Comparing methods with experiment: volume

FeUSe3 (Cmcm)
- lab: 21.98 Å³/atom (297 K, diffraction)
- calculated, DFT-r2SCAN: 21.99 Å³/atom

SmCo9Si2 (I41/amd)
- lab: 12.49 Å³/atom (diffraction)
- calculated, DFT-r2SCAN: 12.36 Å³/atom
- calculated, DFT-PBE: 12.29 Å³/atom

CuNb13O33 (C2/m)
- lab: 14.04 Å³/atom (294 K, diffraction)
- calculated, DFT-r2SCAN: 14.21 Å³/atom
- calculated, PET-MAD-S 1.6 (machine-learned potential): 14.19 Å³/atom
- calculated, DFT-PBEsol: 14.12 Å³/atom
- calculated, DFT-HSE06: 14.06 Å³/atom

lacunar spinel AlMo4S8 (F-43m)
- lab: 17.65 Å³/atom (diffraction)
- calculated, DFT-PBEsol: 17.35 Å³/atom
- calculated, DFT-PBE: 18.11 Å³/atom
- calculated, SevenNet-l3i5 (machine-learned potential): 18.19 Å³/atom
- calculated, DFT-r2SCAN: 18.03 Å³/atom
- calculated, PET-OMat-S (machine-learned potential): 18.08 Å³/atom

MoPt2Si3 (Pmc21)
- lab: 14.57 Å³/atom (293 K, diffraction)
- calculated, DFT-PBE: 14.96 Å³/atom
- calculated, DFT-r2SCAN: 14.71 Å³/atom
- calculated, DFT-PBEsol: 14.54 Å³/atom
- calculated, DFT (LDA): 14.39 Å³/atom
- calculated, PET-OMAD-S (machine-learned potential): 14.53 Å³/atom

C6H7ClINO4 (P-1)
- lab: 11.91 Å³/atom (298 K, diffraction)
- calculated, r2SCAN+rVV10: 11.24 Å³/atom

BaAu (Pnma)
- lab: 32.83 Å³/atom (diffraction)
- calculated, DFT-r2SCAN: 33.48 Å³/atom
- calculated, DFT (LDA): 30.73 Å³/atom
- calculated, DFT-PBEsol: 31.76 Å³/atom
- calculated, SevenNet-l3i5 (machine-learned potential): 35.01 Å³/atom
- calculated, DFT-PBE: 34.2 Å³/atom

C4H3BF2LiNO4 (Pnma)
- lab: 11.53 Å³/atom (110 K, diffraction)
- calculated, r2SCAN+rVV10: 10.92 Å³/atom

C11H8O4 (P-1)
- lab: 10.00 Å³/atom (173 K, diffraction)
- calculated, r2SCAN+rVV10: 9.44 Å³/atom

C28H14Cl2N4 (P-1)
- lab: 11.19 Å³/atom (274 K, diffraction)
- calculated, rev-vdW-DF2: 10.79 Å³/atom
- calculated, vdW-DF2: 11.23 Å³/atom
- calculated, rVV10: 10.63 Å³/atom
- calculated, r2SCAN+D3(BJ): 10.61 Å³/atom
- calculated, r2SCAN+rVV10: 10.51 Å³/atom

K3HS2O8 (C2/c)
- lab: 13.83 Å³/atom (12 K, diffraction)
- lab: 14.27 Å³/atom (293 K, diffraction)
- lab: 14.21 Å³/atom (293 K, diffraction)
- lab: 13.83 Å³/atom (5 K, diffraction)
- calculated, DFT-r2SCAN: 14.06 Å³/atom

Li2ZnGeS4 (Pna21)
- lab: 19.90 Å³/atom (296 K, diffraction)
- calculated, DFT-r2SCAN: 20.03 Å³/atom

Y4Ni11In20 (C2/m)
- lab: 18.91 Å³/atom (diffraction)
- calculated, DFT-r2SCAN: 18.83 Å³/atom

VC10N2H8F3 (I222)
- lab: 9.64 Å³/atom (150 K, diffraction)
- calculated, r2SCAN+rVV10: 9.66 Å³/atom

C14H10MnN6Ni (C2/m)
- lab: 12.48 Å³/atom (153 K, diffraction)
- calculated, r2SCAN+rVV10: 11.58 Å³/atom

4BS (Pb5O4(SO4))
- lab: 17.52 Å³/atom (diffraction)
- calculated, DFT-HSE06: 18.89 Å³/atom
- calculated, DFT-PBEsol: 17.69 Å³/atom
- calculated, PET-OMAD-S (machine-learned potential): 17.71 Å³/atom
- calculated, DFT-r2SCAN: 18.01 Å³/atom